Calculated properties

Compound, Symmetry, Case, experimental value, Method, Remark, Result
Sc2CS, P3m1, -0.75% biaxial strain in the (0001) plane, -, PBE, -, "energy relative to the unstrained cell 0.825 meV/atom; mean in-plane stress, positive in tension -0.763 GPa"
Zn3TlPAs2, P-6m2, "+1% biaxial strain in the (0001) plane, other dimensions held", -, WC, -, density of states within about 0.2 eV of the Fermi level 0.522 states/eV per atom
tetragonal BaHf2O6Pb, #123, (001) in-plane biaxial strain of -4.5%, -, MACE-MPA-0 (machine-learned potential), -, volume 13.8 Å³/atom
hexagonal ReSSe, #186, -, -, PBE+D3(BJ), -, elastic constant C33 65.63 GPa; elastic constant C44 19.84 GPa; Poisson's ratio (Hill average) 0.249
monoclinic CoNi2Rh, #12, -, -, PBE, -, magnetic moment 0.95 μB/atom
monoclinic MgS2Zn, #8, -, -, HSE06@PBE, -, computed band gap 3.95 eV
AlB2-type magnesium diboride, -, -, "formation enthalpy = -51.5 kJ/mol, or -0.178 eV/atom (calorimetry)", SevenNet-0 (machine-learned potential), -, formation energy -0.15 eV/atom
tetragonal Cd7Si, #123, uniaxial strain ε = +0.5% along [001], -, PBEsol, "doubtful: the k-mesh, or the interpolation on it, may be too coarse", energy relative to the unstrained cell 0.059 meV/atom
alpha-sodium hydroxide, #63, -, -, PBEsol, -, bulk modulus 30 GPa
monoclinic N2P2Sn3, #11, -, -, PBEsol, -, formation energy 0.22 eV/atom
hexagonal MoS4W, #187, uniaxial strain ε = -1% along [11-20], "unstrained MoS4W (alloy, P63/mmc): band gap = 1.4 eV (photoluminescence at ambient conditions)", PBE0, -, computed band gap 2.04 eV
monoclinic FeGa2Mn5O12, #8, -, -, PBE+U, -, volume 10.4 Å³/atom
tetragonal MgO6Sn5, #99, -, -, rev-vdW-DF2, -, electron effective mass 0.40 m_e
TiPtS2Se2, -, sheet, -, PBEsol, doubtful, electron affinity 4.70 eV
trigonal CoNiRuSi6, #156, "biaxially strained by +1.5% in the (10-10) plane, cell otherwise fixed", -, PET-OMat-S (machine-learned potential), -, "energy relative to the unstrained cell 6.382 meV/atom; mean in-plane stress, positive in tension 4.857 GPa"
H2TaNbS6, R3, -, -, PBE, doubtful: it includes the strain energy of another functional's geometry, formation energy -0.42 eV/atom